First-principles data

Calculations on ZrSi (space group P63/mmc) (-0.8% biaxial strain in the (0001) plane) with DFT-LDA yield a calculated electronic band gap of 0.0 eV. In experiments on unstrained ZrSi (phase not stated), the band gap is 0 eV (metallic, no gap).
Calculations on Na3VO4 (space group I-42m) with PBE+rVV10L yield a calculated electronic band gap of 3.9 eV.
Calculations on yttrium orthotantalate (YTaO4) (space group #115) (at 4 GPa) with GW (G0W0 from PBE) yield a calculated electronic band gap of 3.7 eV. When YTaO4 (phase not stated) at ambient pressure is measured, the optical gap is 5.1 eV (absorbance spectrum).
Calculations on MgSnO2 (space group #99) with HSE06@PBE yield a calculated electronic band gap of 2.2 eV.
Calculations on V6FeAu (space group Pm-3) with MS2 yield a calculated electronic band gap of 0.0 eV.
With GGA-PBEsol, we obtain for MoWO5 (space group #38) a calculated electronic band gap of 0.0 eV.
With AM05, we obtain for YSc2Al2N5 (space group #160) (ε_biax = +1.5% in the (10-10) plane, all other strains zero) a calculated electronic band gap of 0.2 eV.
With HSE06@PBE, we obtain for Ga2AlInO6 (space group #146) ((0001) in-plane biaxial strain of -2%) a calculated electronic band gap of 4.3 eV.
Calculations on CdSnSe2 (space group #187) (at 6 GPa) with rVV10 yield a calculated electronic band gap of 0.0 eV.
With r²SCAN, we obtain for monoclinic tungstia (space group #14) ((001) in-plane biaxial strain of +2%) a calculated electronic band gap of 1.3 eV. Experimentally, unstrained WO3 (P21/c) has a band gap of 2.6 eV (bulk).
Calculations on In4Al2P3Sb3 (space group #8) (uniaxial strain ε = +1.2% along [100]) with PBEsol+D3(BJ) yield a calculated electronic band gap of 0.0 eV.
Calculations on Pb2SnHfS6 (space group #38) with HSEsol (remark: doubtful: the step to a band edge, which was taken from another method's bands, may not hold here) yield a calculated electronic band gap of 0.0 eV.
Calculations on hexagonal zinc monosulfide with GW (G0W0 from PBE) yield a calculated electronic band gap of 3.4 eV. When it is measured, the band gap is 3.91 eV (2H, 2 K, gap at Gamma).
With HSE06@PBE, we obtain for a two-dimensional (2D) nanosheet of Ga2SeS a calculated electronic band gap of 2.8 eV.
With HSE, we obtain for lanthanum yttrium sulfide (LaYS3) (space group #156) (uniaxial strain ε = +2.4% along [0001]) a calculated electronic band gap of 2.9 eV. When unstrained LaYS3 (P21/m) is measured, the band gap is 2.0 eV (at an unstated temperature).
Calculations on ZrTiO4 (space group Pc) (+1.5% uniaxial strain along [100], other dimensions held) with GGA-PBE yield a calculated electronic band gap of 2.8 eV. In experiments on unstrained ZrTiO4 (alloy, Pbcn), the band gap is 3.65 eV (diffuse reflectance at room temperature).
Calculations on GaAlN2 (space group #156) (P3m1 chemical order, 12% hetero-pairs) with HSE06@PBE yield a calculated electronic band gap of 3.5 eV.
Calculations on Cs2FeGaS4 (space group C2) with WC yield a calculated electronic band gap of 0.7 eV.
With vdW-DF, we obtain for Si4GeSn3 (space group P2) (+3% uniaxial strain along [010], other dimensions held) a calculated electronic band gap of 0.0 eV.
Calculations on beta-Ga2O3 (space group C2/m) (+4.5% biaxial strain in the (001) plane, other dimensions held) with PBE0@PBE yield a calculated electronic band gap of 3.8 eV. Experiment gives unstrained Ga2O3 (beta, monoclinic, C2/m) a band gap of 4.85 eV.
Calculations on Ba2ZnGe2O7 (space group P-421m) with r²SCAN yield a calculated electronic band gap of 3.7 eV.
Calculations on Sn3GeSe8 (space group #12) with rev-vdW-DF2 (remark: doubtful: the gap is so narrow that the bands may be crossed or inverted) yield a calculated electronic band gap of 0.1 eV.
Calculations on Mg2ZnCl6 (space group #12) (ε_biax = +2% in the (100) plane, all other strains zero) with HSE06@PBE yield a calculated electronic band gap of 6.0 eV.
With PBEsol+SOC, we obtain for a two-dimensional (2D) nanosheet of tungsten(IV) selenide (WSe2) a calculated electronic band gap of 1.2 eV.